DFT results

When Sr₂Ca(BO₃)₂ (C2/m, #12) is calculated with r2SCAN+U ΔSCF, scaled to measurement, the estimated energy of Ce³⁺'s lowest 4f-5d absorption is 2.78 eV. We ran r2SCAN+U ΔSCF, scaled to measurement on SrLa₂Sc₂Al₂SiO₁₂ (I4₁/acd, #142) and found that its estimated energy of Ce³⁺'s lowest 4f-5d absorption is 2.60 eV. We ran PBEsol ΔSCF, scaled to measurement on K3YH6 (P21/c) and found that its estimated energy of Ce³⁺'s lowest 4f-5d absorption is 2.35 eV. When Gd₄Lu₂Al₉SiO₂₃N (C2, #5) (site: Gd1) is calculated with PBEsol ΔSCF, scaled to measurement, the estimated energy of Ce³⁺'s lowest 4f-5d absorption is 2.28 eV. We ran PBEsol ΔSCF, scaled to measurement on CaZn(CO₃)₂ (P4̄n2, #118) and found that its estimated energy of Ce³⁺'s lowest 4f-5d absorption is 3.26 eV. When CsNa₂Ba₂H₅Br₂ (I4/mmm, #139) is calculated with r2SCAN+U ΔSCF, scaled to measurement, the estimated energy of Ce³⁺'s lowest 4f-5d absorption is 3.28 eV. We ran PBEsol ΔSCF, scaled to measurement on Li2CaMg4Al2N6 (P-1) and found that its estimated energy of Ce³⁺'s lowest 4f-5d absorption is 1.95 eV. We ran r2SCAN+U ΔSCF, scaled to measurement on Li₂Sr₃Al₂ON₄ (P2₁/c, #14) and found that its estimated energy of Ce³⁺'s lowest 4f-5d absorption is 2.07 eV. We ran PBEsol ΔSCF, scaled to measurement on Rb₂GdLuO₄ (P2/m, #10) and found that its estimated energy of Ce³⁺'s lowest 4f-5d absorption is 2.29 eV. When Sr2Si5N8 (Pnma) is calculated with PBEsol ΔSCF, scaled to measurement, the estimated energy of Ce³⁺'s lowest 4f-5d absorption is 2.99 eV. When NaLa₂Al₃Hf₂O₁₂ (I4₁/acd, #142) is calculated with r2SCAN+U ΔSCF, scaled to measurement, the estimated energy of Ce³⁺'s lowest 4f-5d absorption is 2.98 eV. We ran PBEsol ΔSCF, scaled to measurement on LaYI₃Br₃ (R3, #146) and found that its estimated energy of Ce³⁺'s lowest 4f-5d absorption is 3.45 eV. When Sr3(BO3)2 (R-3c) is calculated with r2SCAN+U ΔSCF, scaled to measurement, the estimated energy of Ce³⁺'s lowest 4f-5d absorption is 3.43 eV. We ran r2SCAN+U ΔSCF, scaled to measurement on SrCa₃Lu₈O₁₆ (Pmn2₁, #31) and found that its estimated energy of Ce³⁺'s lowest 4f-5d absorption is 2.93 eV. We ran r2SCAN+U ΔSCF, scaled to measurement on SrHf(BO₃)₂ (R3̄, #148) and found that its estimated energy of Ce³⁺'s lowest 4f-5d absorption is 4.04 eV. We ran r2SCAN+U ΔSCF, scaled to measurement on LiYGaPN₄ (I4̄, #82) and found that its estimated energy of Ce³⁺'s lowest 4f-5d absorption is 2.83 eV. We ran r2SCAN+U ΔSCF, scaled to measurement on Li₄Sr₃Si₂N₆ (C2/m, #12) and found that its estimated energy of Ce³⁺'s lowest 4f-5d absorption is 1.75 eV. When larnite (Ca₂SiO₄) (site: Ca1) is calculated with r2SCAN+U ΔSCF, scaled to measurement, the estimated energy of Ce³⁺'s lowest 4f-5d absorption is 3.87 eV. When BaSr(CN₂)₂ (P4/nbm, #125) is calculated with r2SCAN+U ΔSCF, scaled to measurement, the estimated energy of Ce³⁺'s lowest 4f-5d absorption is 2.58 eV. When CaGeF₆ (R3̄, #148) is calculated with PBEsol ΔSCF, scaled to measurement, the estimated energy of Ce³⁺'s lowest 4f-5d absorption is 4.52 eV. When Y2BeAlBO7 (P21) is calculated with PBEsol ΔSCF, scaled to measurement, the estimated energy of Ce³⁺'s lowest 4f-5d absorption is 3.20 eV. We ran r2SCAN+U ΔSCF, scaled to measurement on Y₇H₂O₇F₅ (C2/m, #12) and found that its estimated energy of Ce³⁺'s lowest 4f-5d absorption is 2.51 eV. When LaYO₂F₂ (R3m, #160) is calculated with r2SCAN+U ΔSCF, scaled to measurement, the estimated energy of Ce³⁺'s lowest 4f-5d absorption is 3.46 eV. We ran r2SCAN+U ΔSCF, scaled to measurement on NaY2F7 (R-3m) and found that its estimated energy of Ce³⁺'s lowest 4f-5d absorption is 4.15 eV.